First-principles data

- B2 MgSc (space group Pm-3m), on the lattice of MgLu: rev-vdW-DF2 density of states within about 0.2 eV of the Fermi level 1.314 states/eV per atom, mean Fermi velocity 3.102 10⁵ m/s
- layered perovskite LaO7RbTa2: GGA-PBEsol mean electron effective mass 0.50 electron masses
- BaBiBrO2 (space group I4mm), uniaxial [110] strain of -2%: GGA-PBEsol energy relative to the unstrained cell 3.064 meV/atom, uniaxial stress, positive in tension -2.125 GPa
- Ge2W (space group I4/mmm), P = 3 GPa: GGA-PBE density of states within about 0.2 eV of the Fermi level 0.302 states/eV per atom, mean Fermi velocity 4.684 10⁵ m/s
- Ga3O6Sc (space group R3): GGA-PBEsol volume 10.2 Å³ per atom
- CsCl-type AgF, under biaxial strain of -2% in the (001) plane: PET-OMat-S (machine-learned potential) volume 13.6 Å³ per atom [experimental value: unstrained AgF (Fm-3m): volume 14.89 Å³/atom (diffraction)]
- Pd2Ni3 (space group R-3m): MACE-MPA-0 (machine-learned potential) formation energy 0.07 eV per atom
- Li2NbO6P (space group R3), lattice parameters set to Li2NbAsO6 values: GGA-PBE mean distance to the nearest neighbour 1.846 Å, mean distance from the P site to its 6 nearest neighbours 1.760 Å
- ordered ZnSn0.5Ge0.5O3 (space group R3): GGA-PBE lowest optical phonon at the zone centre (negative if imaginary) 105.6 cm⁻¹
- EuH2 (space group Pnma), under biaxial strain of +1.5% in the (001) plane: GGA-PBEsol volume 12.6 Å³ per atom [experimental value: unstrained EuH2 (Pnma): volume 14.20 Å³/atom (diffraction)]
- Fe5Ni (space group Cmmm), -0.75% biaxial strain in the (001) plane: GGA-PBE net magnetic moment 2.28 μB per atom
- CdNa2O4Sn (space group P-6m2): GGA-PBE calculated band gap 0.34 eV
- C4CoSc3 (space group Immm): PET-MAD-S 1.6 (machine-learned potential) volume 11.0 Å³ per atom [experimental value: volume 11.11 Å³/atom (293 K, diffraction)]
- Al7BaGeSr (space group P4mm), under biaxial strain of +2% in the (001) plane: PW91 density of states within about 0.2 eV of the Fermi level 0.338 states/eV per atom
- HfO6TiZr (space group P3m1): GGA-PBE (remark: doubtful: it includes the strain energy of another functional's geometry) formation energy -3.21 eV per atom
- SiGe5 (space group I-4m2), at 4.5 GPa: r²SCAN (remark: without LO-TO splitting) highest zone-center phonon frequency 424 cm⁻¹